Simulation summary

Compound  Symmetry  Case  Theory  Remark  Result  measured
triclinic ordered CuInS0.5TeSe0.5  P1, triclinic  -  PET-MAD-S 1.6 (machine-learned potential)  -  volume 26.3 Å³ per atom  -
β-SbO2  C2/c  (001) surface, 11.7 Å film  DFT (LDA)  -  surface energy 1.79 J/m²  -
orthorhombic PtSi (001)  -  6.0 Å thick layer  DFT (PBE)  -  mean distance to the nearest neighbour 2.426 Å; distance between the film's outermost nuclei 4.915 Å; shortest distance between two atoms 2.406 Å  -
orthorhombic PdPtGeSi (100)  Pmn21, orthorhombic  7.2 Å thick layer  DFT (PBEsol)  doubtful: it includes the strain energy of another functional's geometry  surface energy 1.46 J/m²  -
tetragonal Mo2W2Nb  I4mm, tetragonal  neutral vacant Nb site, 25-atom cell, chemical potentials of the pure elements  DFT (LDA)  doubtful: it includes the strain energy of another functional's geometry  defect formation energy 4.91 eV  -
rhombohedral CdPbTe2  R3m, rhombohedral  2D sheet, 3 layers thick  PBE+D3(BJ)  -  cleavage energy 0.35 J/m²  -
rhombohedral InScO3 (11-20)  R3c, rhombohedral  8.0 Å thick layer  SCAN  -  electron affinity 3.88 eV  -
orthorhombic MoW2Si6 (100)  Fmmm, orthorhombic  9.1 Å thick layer  DFT (r2SCAN)  -  mean distance to the nearest neighbour 2.520 Å; distance between the film's outermost nuclei 6.870 Å; shortest distance between two atoms 2.489 Å  -
L10 FeNi  -  -  DFT (LDA)  -  density of states within about 0.2 eV of the Fermi level 0.641 states/eV per atom; mean Fermi velocity 4.763 10⁵ m/s; spin polarisation near the Fermi level -52.11 %; largest spin moment on one atom 2.765 μB  Fe0.5Ni0.5 (alloy, Fm-3m): ordered moment 2.54 μB (single crystal, for Fe, 300 K, disordered, neutron scattering)
CuAu-ordered GaAlAs2  P-4m2  -  DFT (PBE)  -  volume 23.6 Å³ per atom  -
CdCl2  R-3m  -  PBE+D3(BJ)  -  volume 25.0 Å³ per atom  volume 24.94 Å³/atom (diffraction)
trigonal WSiC2  P3m1, trigonal  B substitutional on C (next to 4 Si), on 1 of 16 sublattice sites  PET-MAD-S 1.6 (machine-learned potential)  -  substitution energy 1.65 eV  -
monoclinic ordered Hf0.5Zr0.5SeTe  Pm, monoclinic  -  PBE+D3(BJ)  -  energy of formation -1.10 eV per atom  -
C54 TiGe2  Fddd  -  DFT (PBE)  -  volume 16.1 Å³ per atom  volume 15.97 Å³/atom (diffraction)
monoclinic In4N3As  Cm, monoclinic  -  PET-OMAD-S (machine-learned potential)  -  energy of formation 0.12 eV per atom  -
trigonal ZnBeO2  P3m1, trigonal  neutral vacant O site (next to 3 Be and 1 Zn), 36-atom cell, chemical potentials of the pure elements  DFT (LDA)  doubtful: it includes the strain energy of another functional's geometry  defect formation energy 5.87 eV  -
antifluorite Li2Te  -  As substitutional on Te, 12.5% As doping  DFT (PBEsol)  -  lattice constant a 6.391 Å; mean distance from the doped site to its 8 nearest neighbours 2.648 Å; change in volume per atom -2.625 %  -
rhombohedral ordered K0.5Na0.5SbO3  R3, rhombohedral  -  DFT (PBE)  -  shear modulus (Hill average) 28.49 GPa; Young's modulus (Hill average) 70.08 GPa; highest zone-centre vibration of the computed cell 627.9 cm⁻¹; energy of mixing from NaSbO3 and KSbO3 in the R-3 structure 14.6 meV/atom; Poisson's ratio (Hill average) 0.230; longitudinal speed of sound in a polycrystal 4.311 km/s  -
ZnSnAs2  P-4m2  Bi substituting for Zn, 1 in 8  PBE+D3(BJ)  doubtful: it includes the strain energy of another functional's geometry  substitution energy 1.96 eV  -
monoclinic Mo3NbTa4C6  Pm, monoclinic  -  DFT (PBE)  -  density of states within about 0.4 eV of the Fermi level 0.385 states/eV per atom  -
orthorhombic ordered Sc0.5Al0.5N  Pmmm, orthorhombic  neutral vacant Sc site, +1.6% equibiaxial strain in (100) ∥ cubic {110}, supercell size: 64 atoms  r2SCAN+D3(BJ)  -  largest spin moment on one atom 0.208 μB  -
hexagonal Li3P  P63/mmc  Ge substituting for P, under +2% of biaxial strain in the (0001) plane, 12.5% Ge  HSE06+D3(BJ)  -  calculated widest gap near the Fermi level 0.755 eV; calculated gap between filled and empty levels 0.000 eV  -
Ga4Ta3NbO16  I-42m  -  DFT (PBE)  doubtful: it includes the strain energy of another functional's geometry  energy of formation -2.36 eV per atom  -
antifluorite Li2S  Fm-3m  (110) surface, 4.0 Å film  DFT (PBEsol)  -  surface energy 0.53 J/m²  -